Compound	Space group	Case	Functional	Remark	Volume [Å³ per atom]	measured
half-Heusler ErNiBi	-	-	PBEsol+U	-	21.3	-
Hf$_4$Fe$_3$Ir	P4/mmm	-	PBEsol	-	15.5	-
Na2YBiTe4	P2/m	-	PBEsol	-	31.4	-
PtLi$_8$	I4/mmm	-2.4% biaxial strain in the (001) plane	r2SCAN	doubtful	16.7	-
C$_{12}$H$_6$Se$_6$	C2/c	-	r2SCAN+D3(BJ)-ATM+SOC	-	15.3	volume 16.01 Å³/atom (295 K, diffraction)
ScPt5Sb	P4/mmm	at 3 GPa	PET-OMat-S (machine-learned potential)	-	17.4	-
Pt$_2$Si$_3$	P6$_3$/mmc	+2% biaxial strain in the (10-10) plane	PBEsol	-	16.1	-
Cu$_2$CdSiSe$_2$Te$_2$	Fmm2	-	HSE06	-	25.4	-